DFT results

- lithium yttrium bismuth sulfide Li2YBiS4 [C2/m, monoclinic]: mBJ theoretical band gap 2.64 eV
- SrZrO3 [Cm]: GLLB-SC theoretical band gap 6.80 eV
- 4H-SiC, (11-20) plane strained biaxially by +2%: GW (G₀W₀@PBEsol) theoretical band gap 2.81 eV; vs experiment: unstrained SiC (4H, P63mc): band gap 3.26 eV (300 K)
- MgNaBO3 [C2/c, monoclinic]: HSE06+D3(BJ)-ATM theoretical band gap 5.66 eV
- rock salt LiCl: GW (G₀W₀@LDA) theoretical band gap 8.86 eV; vs experiment: band gap 9.4 eV (NaCl structure)
- Cs2SiP2 [Ibam], -1% uniaxial strain along [010]: r2SCAN theoretical band gap 1.62 eV
- CaF2 [P4/mmm]: LDA theoretical band gap 4.87 eV; vs experiment: CaF2 (Fm-3m): band gap 12.0 eV
- indium gallium sulfide In5Ga3S8 [P3m1, trigonal]: rev-vdW-DF2 theoretical band gap 0.65 eV
- gallium aluminum arsenide Ga3AlAs4 [P3m1, trigonal], pressurized to 1 GPa: HSEsol theoretical band gap 1.23 eV; vs experiment: Ga0.75Al0.25As (alloy, F-43m): band gap 1.81 eV (film, 300 K, direct, reflectivity)
- scandium gallium oxide ScGa3O6 [Cm, monoclinic]: rSCAN theoretical band gap 3.42 eV
- wurtzite GaP [P63mc, hexagonal]: HSE06@PBE theoretical band gap 2.16 eV; vs experiment: GaP (P63mc): band gap 2.19 eV (nanostructure, film, 10 K, photoluminescence excitation)
- ZnMg2CdS3Se [Cm, monoclinic], (001) plane strained biaxially by +2.4%: PBEsol+D3(BJ) theoretical band gap 1.94 eV